Simulation summary

Si4O11B2 [#1]
functional: HSE
theoretical direct band gap: 7.83 eV

lithium copper oxide Li3CuO3 [#136]
functional: HSE
theoretical direct band gap: 3.09 eV

BaSiP2 [#15]
functional: HSE
theoretical direct band gap: 1.45 eV
theoretical band gap with SOC: 1.44 eV

Ca2Sn intermetallic [#85]
functional: HSE
theoretical direct band gap: 0.93 eV
theoretical band gap with SOC: 0.70 eV
expt.: Ca2Sn (Pnma): band gap = 0.9 eV (298 K), band gap = 0.9 eV (298 K, from conductivity slope or optical absorption edge, not stated which)

Sn3Al2PbAg2S8 [#14]
functional: HSE
theoretical direct band gap: 1.84 eV
theoretical band gap with SOC: 1.62 eV

BaSiO3 [#62]
functional: HSE
theoretical direct band gap: 5.38 eV
theoretical band gap with SOC: 5.32 eV

strontium tantalum oxide SrTa4O11 [#182], no spin
functional: r²SCAN
theoretical direct band gap: 4.15 eV

lead oxide PbO [#130]
functional: HSE
theoretical direct band gap: 2.67 eV
theoretical band gap with SOC: 2.63 eV
expt.: PbO (P4/nmm): smallest direct gap = 2.84 eV (300 K, optical absorption); PbO (litharge (α, tetragonal), P4/nmm): band gap = 1.9 eV

wurtzite-derived Zn2PN3
functional: HSE
theoretical direct band gap: 4.97 eV

Zn5O4S [#36]
functional: HSE
theoretical direct band gap: 2.56 eV

barium lead oxide BaPbO2 [#15]
functional: HSE
theoretical direct band gap: 2.65 eV

Mg2Gd3Si3O11N [#22]
functional: HSE
theoretical direct band gap: 2.42 eV
theoretical band gap with SOC: 2.26 eV

CsYH4 [P4/mbm]
functional: HSE
theoretical direct band gap: 2.58 eV
theoretical band gap with SOC: 2.58 eV

lutetium oxide Lu8O11 [#9]
functional: GGA-PBEsol
theoretical direct band gap: 1.24 eV

Ba3SbBO3 [P63/mmc]
functional: HSE
theoretical direct band gap: 2.44 eV
theoretical band gap with SOC: 2.32 eV
calculated density: 4.98 g/cc
decomposition energy (negative if stable): -41 meV atom⁻¹

BaCHF2 [P-3]
functional: HSE
theoretical direct band gap: 4.94 eV
theoretical band gap with SOC: 4.94 eV

Be2PoTe [#26]
functional: HSE
theoretical direct band gap: 2.61 eV

Tl2Ge4O9 [#176]
functional: HSE
theoretical direct band gap: 4.14 eV
theoretical band gap with SOC: 3.91 eV

magnesium tungsten oxide Mg2W3O8 [#186]
functional: HSE
theoretical direct band gap: 3.09 eV
theoretical band gap with SOC: 2.96 eV

Ba6Hf3O14 [#15]
functional: HSE
theoretical direct band gap: 5.14 eV

potassium niobium oxide KNbO3 [#99]
functional: HSE
theoretical direct band gap: 3.91 eV
theoretical band gap with SOC: 2.95 eV
calculated density: 4.61 g/cc
decomposition energy (negative if stable): -52 meV atom⁻¹
expt.: KNbO3 (orthorhombic, Amm2): density = 4.617 g/cm³

Be3Zn2GeSi4N10 [#26]
functional: HSE
theoretical direct band gap: 4.91 eV
calculated density: 4.34 g/cc

In2MgGe3O10 [#38]
functional: HSE
theoretical direct band gap: 2.40 eV

TeO2 [Ia-3]
functional: HSE
theoretical direct band gap: 2.58 eV
theoretical band gap with SOC: 2.12 eV
expt.: TeO2 (alpha-TeO2 (paratellurite), P41212): smallest direct gap = 3.79 eV (powder, diffuse reflectance spectroscopy); TeO2 (amorphous): optical gap = 3.79 eV (bulk glass)

ordered Ba0.5Ca0.5O [#62]
functional: HSE
theoretical direct band gap: 4.26 eV

tantalum vanadium sulfide TaV4S8 [#8]
functional: HSE
theoretical direct band gap: 1.10 eV

CaAs2O6 [#15]
functional: HSE
theoretical direct band gap: 5.28 eV
theoretical band gap with SOC: 5.28 eV
calculated density: 3.44 g/cc
decomposition energy (negative if stable): 61 meV atom⁻¹

Ga4As2O9 [Pbam]
functional: HSE
theoretical direct band gap: 4.86 eV
theoretical band gap with SOC: 4.86 eV
calculated density: 5.12 g/cc
decomposition energy (negative if stable): 14 meV atom⁻¹

beryllium aluminum carbide BeAl2C2 [#164]
functional: r²SCAN
theoretical direct band gap: 2.43 eV

Ca8Ga12O27 [#35]
functional: HSE
theoretical direct band gap: 4.21 eV
theoretical band gap with SOC: 4.21 eV
calculated density: 3.54 g/cc
decomposition energy (negative if stable): 32 meV atom⁻¹

InNHF [#4]
functional: HSE06+D3
theoretical direct band gap: 2.99 eV
theoretical band gap with SOC: 2.93 eV
calculated density: 5.64 g/cc
decomposition energy (negative if stable): 31 meV atom⁻¹

CaMgCd2Te4 [I-4]
functional: HSE
theoretical direct band gap: 2.49 eV